Formula  Space group  System  Functional  Remark  Result  experiment
CeOS  F-43m  -  DFT (LDA)  -  harmonic average of the effective mass of holes over crystal directions 1.159 m_0  -
Au3Cu3Sn2  No. 38  -  r2SCAN+D3(BJ)  -  theoretical E_gap 0.00 eV  -
ordered Sn1.5Ge0.5SiN4  No. 6  +1.5% biaxial strain parallel to (100)  DFT-PBEsol  -  E_strain 4.879 meV atom⁻¹; mean in-plane stress (negative in compression) 3.957 GPa  -
ZrGeO4  No. 47  -  rigid-ion Morse (force field)  -  B_0 270 GPa  ZrGeO4 (I41/a): bulk modulus = 238 GPa (high-pressure angle-dispersive powder X-ray diffraction)
ordered InSb0.5P0.5  No. 115  -  WC  without LO-TO splitting  top zone-centre optical mode 279 cm^-1  -
TlAlSSe  No. 160  -  DFT-r2SCAN  -  atomic volume 22.4 Å³ per atom  -
MnCd3O4  Pm-3m  -  DFT-r2SCAN  not the ground state  total magnetic moment per atom 0.62 Bohr magnetons per atom  -
half-Heusler YPdBi  -  -  DFT-r2SCAN  -  B_0 87 GPa  -